Simulation summary

Crystal, Symmetry, Theory, Remark, Calculated Eg [eV], measured
GeHfY, "P4/nmm, tetragonal", r2SCAN, -, 0.00, -
CaNO2Ta, "P212121, orthorhombic", HSE06+D3, -, 2.80, "CaNO2Ta (alloy, Pnma): band gap 2.6 eV"
Br36HfMg6Pd5, "C2, monoclinic", HSE06, -, 2.02, -
K4Nb20O55W, "P4/m, tetragonal", r2SCAN, -, 1.78, -
CuS5TaZr, "Cmc21, orthorhombic", HSE06, -, 0.68, -
Br2Sr2Te, "P-3m1, trigonal", HSE06, -, 3.75, -
O2SSeZr2, "P4/nmm, tetragonal", HSE06, -, 1.67, -
Zn38PdO40, P3m1, HSE06, -, 2.41, -
Ga11Ge2In12P23, "Pmm2, orthorhombic", r2SCANh, -, 0.84, -
AsNd3Se3, "I4132, cubic", HSE06, 4f levels left out, 1.01, -
Co3SSe, "R3, rhombohedral", r2SCAN, -, 0.11, -
Ba2P2S6, "P-3m1, trigonal", HSE06, -, 2.68, "Ba2P2S6 (P21/c): band gap 4.3 eV (powder, 295 K, UV-vis diffuse reflectance)"
γ-BLiO2, -, DD-r2SCANH, -, 11.43, BLiO2 (P21/c): optical gap 7.56 eV (vacuum-UV transmission cutoff)
Ni3Sb4Sm3, "I-43d, cubic", r2SCAN, 4f levels left out, 0.00, -
SiC, Pnma, DD-r2SCANH, -, 3.64, "SiC (6H, P63mc): band gap 3.02 eV (298 K)"
Bi2K3SbSe6, "C2/m, monoclinic", DD-r2SCANH with spin-orbit coupling, -, 1.23, -
Te2Tl2Zn, "P42/mcm, tetragonal", HSE06, -, 1.05, -
Al2OTe2, "P-3m1, trigonal", HSE06, -, 3.37, -
ordered Bi2Se1.5S1.5, "Pmc21, orthorhombic", HSE06, -, 1.70, -
MgO4Tl2, "P4122, tetragonal", r2SCAN, -, 0.29, -
PtSc2Te2, "P-3m1, trigonal", r2SCAN, -, 0.00, -
TeZn, "P63mc, hexagonal", HSE06, -, 2.32, TeZn (F-43m): band gap 2.26 eV (298 K)
Ge2KPt5, "I4/mcm, tetragonal", r2SCAN, -, 0.00, -
La3SbS6, P63, r2SCAN, -, 2.15, -